Calculations on the (100) monoclinic Sc6AlN7 surface [C2/m] (9.8-Å-thick slab) with SevenNet-l3i5+D3(BJ) (machine-learned potential) yield a specific surface energy of 2.2 J/m2.
With PET-MAD-S 1.6 (machine-learned potential), we obtain for a Bi dopant on a Nb site in cubic NbRu2Al [Fm-3m] (1 out of 8) a substitution energy E_sub of 3.0 eV.
Calculations on orthorhombic Co3Cu2Al8 [Cmmm] with DFT-PBEsol yield an electronic DOS in a window of about ±0.4 eV centered on the Fermi energy of 0.384 states/eV per atom.
With DFT-PBEsol, we obtain for a neutral vacancy on the Pb sublattice in trigonal Ba3ScPb2O9 [P-3m1] (30 atoms per supercell, pure elements as reference) (remark: doubtful: the cell, or its vacuum, may be too small for this result) a formation enthalpy of 8.8 eV.
With PET-OMat-S+D3(BJ) (machine-learned potential), we obtain for a sheet of TlCl2Br [Cm] (1 layer) a cleavage energy Ecl of 0.2 J/m2.
Calculations on the (100) orthorhombic Ca3Al2Si2 surface [Immm] (10.2-Å-thick slab) with DFT-r2SCAN yield an electronic DOS in a window of about ±0.2 eV centered on the Fermi energy of 0.719 states/eV per atom.
With PET-OMat-S+D3(BJ) (machine-learned potential), we obtain for rhombohedral La3Au3AsP2H3 [R3] a polycrystalline transverse sound velocity of 2.306 km s⁻¹ and a θD from the mean sound velocity of 294.4 K.
With optB86b-vdW, we obtain for orthorhombic YbMgSi [Pnma] an electronic DOS in a window of about ±0.4 eV centered on the Fermi energy of 0.159 states/eV per atom.
Calculations on the (11-20) trigonal InAlSbAs surface [P3m1] (13.0-Å-thick slab) with N12 yield a VBM depth below vacuum of 4.6 eV.
With HSEsol, we obtain for neutral antisite W on the Mn sublattice in cubic WMn2 [Fd-3m] (cell size N_atoms = 24) an electronic DOS in a window of about ±0.4 eV centered on the Fermi energy of 0.823 states/eV per atom.
Calculations on neutral antisite Al on the Zn sublattice in tetragonal Ti2ZnAl [P4/mmm] (cell size N_atoms = 32) with r2SCAN+D3(BJ)-ATM yield an electronic DOS in a window of about ±0.4 eV centered on the Fermi energy of 0.858 states/eV per atom.
Calculations on a neutral Al-on-Sb antisite (site 1 of 2) in Al2PSb [R3m] (72-atom cell) with ωB97X (remark: doubtful) yield a theoretical largest eigenvalue gap in the neighborhood of the Fermi level of 4.481 eV, a theoretical gap between the highest occupied and lowest unoccupied levels of 4.481 eV and a total magnetization of the cell of 2 Bohr magnetons.
Calculations on a neutral O vacancy in Y3ZrO [Pm-3m] (40-atom cell, from the pure elements) with OFR2 (remark: doubtful: it includes the strain energy of another functional's geometry) yield a formation enthalpy of 5.9 eV.
With DFT-HSE06, we obtain for rhombohedral Sr3In4O9 [R32] a volume per atom of 15 Å3/atom.
Calculations on rhombohedral Y7RuI12 [R-3] with rMS-RPBEl yield an electronic DOS in a window of about ±0.4 eV centered on the Fermi energy of 0.437 states/eV per atom, a spin polarization near the Fermi level of -17.03 % and a maximum site-projected spin moment of 0.095 Bohr magnetons.
Calculations on BaCa3Sb2O [I4mm] with DFT-HSE06 yield a theoretical Eg of 1.4 eV.
With PET-MAD-S 1.6 (machine-learned potential), we obtain for Au5Ag4Al [P4/mmm] a lowest optical phonon frequency at Γ (imaginary shown as negative) of 27.66 cm⁻¹.
With DFT-r2SCAN, we obtain for the (10-10) hexagonal MgLaZn surface [P-62m] (6.4-Å-thick slab) an E_vac − EF of 2.7 eV.
With r2SCAN+D3(BJ), we obtain for a neutral vacancy on the Ga sublattice (next to 1 In and 3 Se) in trigonal InGa2TeSe2 [P3m1] (48 atoms per supercell, pure elements as reference) a formation enthalpy of 2.4 eV.
With EV93, we obtain for the (110) tetragonal RbCl2F surface [P4/mmm] (16.8-Å-thick slab) a theoretical Eg of 2.8 eV.
With DFT-HSE06, we obtain for tetragonal Ba2Se3 [I4_1md] a lattice parameter a of 6.212 angstrom, a cell parameter along the c axis of 16.83 angstrom, a crystallographic density Dx of 5.231 g cm⁻³, a mean distance to the closest neighbouring atom of 2.881 angstrom and a closest atom–atom distance of 2.380 angstrom.
With DFT-HSE06, we obtain for a neutral vacancy on the Hf sublattice in tetragonal HfZnGa6 [P4/mmm] (32 atoms per supercell, pure elements as reference) (remark: doubtful: it includes the strain energy of another functional's geometry) a formation enthalpy of 1.8 eV.
With GAM, we obtain for the (001) orthorhombic Co4Ni surface [Immm] (6.1-Å-thick slab) (remark: doubtful: it includes the strain energy of another functional's geometry) a specific surface energy of 2.7 J/m2.
With HSEsol, we obtain for a neutral vacancy on the Ga sublattice (5-fold site) in orthorhombic La2Pt4Ga3Si [C222] (cell size N_atoms = 30) an electronic DOS in a window of about ±0.4 eV centered on the Fermi energy of 0.404 states/eV per atom.
Calculations on a neutral Pt vacancy (9-fold site) in Pt2GeSi2 [P-1] (30-atom cell) with DFT-r2SCAN yield an electronic DOS in a window of about ±0.4 eV centered on the Fermi energy of 0.322 states/eV per atom.
With DFT-HSE06, we obtain for the (100) tetragonal AgCd2GaS4 surface [I-42m] (5.7-Å-thick slab) a VBM depth below vacuum of 6.8 eV.
Calculations on the (10-10) hexagonal CaNi2Ga surface [P6_3/mmc] (7.1-Å-thick slab) with HISS yield an E_vac − EF of 3.3 eV.
With PET-OMAD-S (machine-learned potential), we obtain for the (100) orthorhombic Ba2Sr3Pd surface [Immm] (6.6-Å-thick slab) a specific surface energy of 0.4 J/m2.
Calculations on a Mn dopant on a Fe site (next to 4 B, 5 Co, 3 Fe and 3 Ni) in monoclinic Fe3Co4NiB4 [Cm] (1 out of 9) with DFT-PBEsol yield a substitution energy E_sub of -0.1 eV.
With PET-OMat-S (machine-learned potential), we obtain for Sr substituting for Ti (site 2 of 2) in D024 TiPd3 [P63/mmc] (1 in 12) a substitution energy E_sub of 1.2 eV.
With HISS, we obtain for tetragonal CuSO4 [P-42c] (remark: doubtful: it relaxed to a cell whose proportions differ from the given one's by over 8%) a maximum site-projected spin moment of 0.843 Bohr magnetons. Measurements on CuSO4 (Pnma) find an ordered moment of 1 μB (powder, for Cu, neutron diffraction).
Calculations on the (110) cubic MgHfZn2 surface [Fm-3m] (4.6-Å-thick slab) with DFT-HSE06 yield an E_vac − EF of 3.8 eV.